Calculated properties

ErOCl (R3̄m, no. 166) (temperature: 300) was studied in r2SCAN+rVV10, where its highest directional κL at 300 K (r2SCAN+vdW) equals 19.6 W/mK, its isotropic average of the lattice thermal conductivity tensor at 300 K without isotopic disorder (phonon Boltzmann equation, r2SCAN meta-GGA) equals 13.82 W/mK, its four-phonon (4ph) share of scattering among the phonons responsible for heat transport at 300 K from the Peierls–Boltzmann equation in r2SCAN equals 4.0 %, its phonon MFP at 50% of cumulative κL at 300 K from the Boltzmann transport equation with r2SCAN equals 44.8 nm, its κph,a (300 K, r2SCAN BTE) equals 19.62 W/mK and its lattice thermal conductivity along the b axis at 300 K (BTE, r2SCAN) equals 19.62 W/mK.
Within r2SCAN+rVV10, Ge₃As₂P (C2/m, no. 12) is found to have a highest directional κL at 300 K (r2SCAN+vdW) of 33.8 W/mK.
Within r2SCAN+rVV10, Bi4O4I3Cl (Amm2) is found to have a highest directional κL at 300 K (r2SCAN+vdW) of 2.9 W/mK.
tetragonal BiOCl (P4/nmm) (temperature: 300) was studied in r2SCAN+rVV10, where its highest directional κL at 300 K (r2SCAN+vdW) equals 5.3 W/mK, its isotropic average of the lattice thermal conductivity tensor at 300 K without isotopic disorder (phonon Boltzmann equation, r2SCAN meta-GGA) equals 4.03 W/mK, its four-phonon (4ph) share of scattering among the phonons responsible for heat transport at 300 K from the Peierls–Boltzmann equation in r2SCAN equals 9.0 %, its phonon MFP at 50% of cumulative κL at 300 K from the Boltzmann transport equation with r2SCAN equals 13.1 nm, its κph,a (300 K, r2SCAN BTE) equals 5.29 W/mK and its lattice thermal conductivity along the b axis at 300 K (BTE, r2SCAN) equals 5.29 W/mK. In experiments on it, the thermal conductivity is 1.2 W/(m K) (polycrystal, in the basal plane, 295 K).
MoNb₂SiTe₆ (Pnma, no. 62) (temperature: 300) was studied in r2SCAN+rVV10, where its highest directional κL at 300 K (r2SCAN+vdW) equals 15.3 W/mK, its isotropic average of the lattice thermal conductivity tensor at 300 K without isotopic disorder (phonon Boltzmann equation, r2SCAN meta-GGA) equals 10.48 W/mK, its four-phonon (4ph) share of scattering among the phonons responsible for heat transport at 300 K from the Peierls–Boltzmann equation in r2SCAN equals 2.0 %, its phonon MFP at 50% of cumulative κL at 300 K from the Boltzmann transport equation with r2SCAN equals 122.8 nm, its κph,a (300 K, r2SCAN BTE) equals 15.34 W/mK and its lattice thermal conductivity along the b axis at 300 K (BTE, r2SCAN) equals 1.52 W/mK.